IrSb3 (Im-3): calculated and measured properties

### Volume
| source | value | notes |
|---|---|---|
| r2SCANh | 25.06 Å³/atom | calculated |
| MACE-MPA-0+D3(BJ) (machine-learned potential) | 25.07 Å³/atom | calculated |
| LAK | 26.42 Å³/atom | calculated |
| PBE | 25.9 Å³/atom | calculated |
| r2SCAN0 | 24.66 Å³/atom | calculated |
| optB86b-vdW | 25.52 Å³/atom | calculated |
| r²SCAN | 25.35 Å³/atom | calculated |
| PBEsol | 24.95 Å³/atom | calculated |
| HSE06 | 24.92 Å³/atom | calculated |
| r2SCAN-L | 25.63 Å³/atom | calculated |
| PBE0 | 24.9 Å³/atom | calculated |
| AM05 | 24.88 Å³/atom | calculated |
| B3LYP | 26.26 Å³/atom | calculated |
| LDA | 24.49 Å³/atom | calculated |
| expt. | 24.73 Å³/atom | diffraction |
| expt. | 24.76 Å³/atom | diffraction |

### Lattice thermal conductivity at 300 K
| source | value | notes |
|---|---|---|
| r²SCAN | 17.32 W/(m K) | calculated |
| PBEsol | 17.51 W/(m K) | calculated |
| PET-MAD-S 1.6 (machine-learned potential) | 13.07 W/(m K) | calculated |
| Boltzmann equation in r2SCAN | 17.3 W/(m K) | calculated |
| expt. | 9 W/(m K) | thermal conductivity, skutterudite, 300 K |
| expt. | 17.7 W/(m K) | thermal conductivity, skutterudite, polycrystal, 298 K, hot-pressed |
| expt. | 16 W/(m K) | thermal conductivity, skutterudite, approximate value |

### Debye temperature
| source | value | notes |
|---|---|---|
| HSE06+D3 | 323 K | calculated |
| SCAN | 309 K | calculated |
| AM05 | 297 K | calculated |
| PBE+D3 | 294 K | calculated |
| HSE06 | 316 K | calculated |
| PBE | 288 K | calculated |
| PBE0 | 318 K | calculated |
| B3LYP | 304 K | calculated |
| r2SCAN+rVV10 | 309 K | calculated |
| LDA | 302 K | calculated |
| OFR2 | 303 K | calculated |
| PBEsol | 297 K | calculated |
| MS2 | 302 K | calculated |
| r²SCAN | 308.6 K | calculated |
| expt. | 303 K | skutterudite |